Formula	Space group	System	measured	Method	Remark	Result
delafossite LaCuO2	R-3m	-	bulk modulus = 154 GPa (delafossite, rhombohedral, powder, high-pressure XRD)	DFT (PBEsol)	-	bulk elastic modulus 110 GPa
wurtzite CdS	P63mc	-	thermal conductivity = 15.9 W/(m K) (hexagonal, single crystal, 298 K), thermal conductivity = 20 W/(m K) (wurtzite, along c)	DFT (PBEsol)	-	minimum optical phonon frequency ω_min at the Γ point (imaginary modes negative) 41.81 1/cm; average lattice thermal conductivity at 300 K 14.53 W/m-K; c-axis phonon thermal conductivity κph at T = 300 K 14.91 W/m-K; directionally averaged lattice thermal conductivity at 300 K without isotope scattering 15.32 W/m-K
B2 AgMg	Pm-3m, cubic	(001) in-plane biaxial strain of +3%	-	DFT (r2SCAN)	doubtful: the k-mesh, or the interpolation on it, may be too coarse; without LO-TO splitting	highest phonon wavenumber at q = 0 (without LO–TO splitting) 195 1/cm
GaN (gallium nitride)	-	(0001) in-plane biaxial strain of -2.25%	-	Tersoff (force field)	-	total energy per atom referenced to zero strain 15.69 meV/atom; ⟨σ∥⟩ (tension positive) -10.05 GPa
ordered Mg0.75Zn0.25O	P4/mmm, tetragonal	(001) in-plane biaxial strain of -1.6%	-	rigid-ion Morse (force field)	-	volume 9.2 A^3/atom
antifluorite magnesium stannide	Fm-3m, cubic	under 1 GPa	Mg2Sn (Fm-3m) at ambient pressure: bulk modulus = 41 GPa	DFT (PBEsol)	-	bulk elastic modulus 48 GPa
Pd3Nb	I4/mmm, tetragonal	lattice fixed to that of NbNi3	-	PBEsol+SOC	-	D(E) averaged from about 0.2 eV below to about 0.2 eV above EF 0.373 states/eV per atom; average Fermi velocity 5.509 10⁵ m/s
Al2GaP2N	Cm, monoclinic	-	-	DFT (PBEsol)	-	aggregate compressional wave velocity VP 7.513 km s⁻¹; polycrystalline transverse sound velocity 4.222 km s⁻¹; θD^el 549.5 K
Nb3TiC4	Pm-3m, cubic	-	-	PET-OMAD-S (machine-learned potential)	-	formation energy per atom -0.73 eV atom⁻¹
cubic boron arsenide	-	-	Poisson's ratio = 0.22 (cubic), Debye temperature = 800 K (zincblende)	DFT (PBEsol)	-	ν_VRH 0.152; aggregate compressional wave velocity VP 7.719 km s⁻¹; polycrystalline transverse sound velocity 4.946 km s⁻¹; θD^el 677.1 K
NaCl-type cesium fluoride	-	-	CsF (Fm-3m): highest zone-centre phonon = 127 cm⁻¹ (film, far-infrared transmission)	DFT (PBE)	without LO-TO splitting	highest phonon wavenumber at q = 0 (without LO–TO splitting) 99 1/cm
MgCdAg2	P4/mmm	-	-	DFT (PBEsol)	-	density ρ 8.181 g/cc; mean NN distance 2.864 angstrom; mean interatomic distance between magnesium and its 8 nearest neighbouring atoms 2.864 angstrom; mean interatomic distance between cadmium and its 8 nearest neighbouring atoms 2.864 angstrom
CuAu-ordered Ga2PAs	P-4m2	-	-	DFT (PBEsol)	-	G_Hill 47.78 GPa; Young's modulus E in the Hill approximation 118.9 GPa; elastic stiffness constant C11 149.9 GPa; elastic stiffness constant C12 27.45 GPa; elastic stiffness constant C13 55.07 GPa
Al2GaSb2As	I-4m2, tetragonal	-	-	PET-MAD-S 1.6 (machine-learned potential)	-	minimum optical phonon frequency ω_min at the Γ point (imaginary modes negative) 63.89 1/cm; average lattice thermal conductivity at 300 K 25.85 W/m-K; κL (⊥ c, 300 K) 28.25 W/m-K; directionally averaged lattice thermal conductivity at 300 K without isotope scattering 26.29 W/m-K
antifluorite sodium telluride	-	ε_biax = -2.4% in the (001) plane, all other strains zero	-	DFT (PBEsol)	-	conduction-band effective mass 0.21 mₑ
C (carbon)	Fd-3m, cubic	-	volume = 5.67 Å³/atom (293 K, diffraction)	MEAM (force field)	-	volume 5.6 A^3/atom
F2Pb	Fm-3m	-	bulk modulus = 60.7 GPa (β)	DFT (PBEsol)	-	bulk elastic modulus 77 GPa
Be2C (beryllium carbide)	Fm-3m, cubic	(001) in-plane biaxial strain of -3%	unstrained Be2C (CaF2 type, Fm-3m): thermal conductivity = 21 W/(m K); unstrained Be2C (cubic, Fm-3m): thermal conductivity = 21 W/(m K) (293 K)	PET-OMat-S (machine-learned potential)	-	average lattice thermal conductivity at 300 K 140.0 W/m-K; κL (⊥ c, 300 K) 137.0 W/m-K; c-axis phonon thermal conductivity κph at T = 300 K 146.1 W/m-K; directionally averaged lattice thermal conductivity at 300 K without isotope scattering 142.3 W/m-K
zinc-blende ZnS	F-43m	-1% uniaxial strain along [111]	unstrained ZnS (F-43m): volume = 19.84 Å³/atom (diffraction)	AM05	-	volume 19.2 A^3/atom
antifluorite lithium selenide	Fm-3m, cubic	+2% uniaxial strain parallel to [111]	-	DFT (PBEsol)	-	calculated electronic band gap 2.78 eV
In2NP	P3m1, trigonal	-	-	PET-OMAD-S (machine-learned potential)	-	formation energy per atom 0.06 eV atom⁻¹
PbSn3Se4	Pm-3m, cubic	-	-	DFT (PBEsol)	-	bulk elastic modulus 57 GPa
CsCl-type CuY	-	-	Poisson's ratio = 0.3 (from measured elastic constants); CuY (Pnma): Debye temperature = 260 K (calorimetric, calorimetry 2-80 K)	DFT (PBEsol)	-	ν_VRH 0.289; aggregate compressional wave velocity VP 4.524 km s⁻¹; polycrystalline transverse sound velocity 2.465 km s⁻¹; θD^el 301.2 K
Ca2AsBr	R-3m	-	-	PBEsol+D3	-	minimum optical phonon frequency ω_min at the Γ point (imaginary modes negative) 82.73 1/cm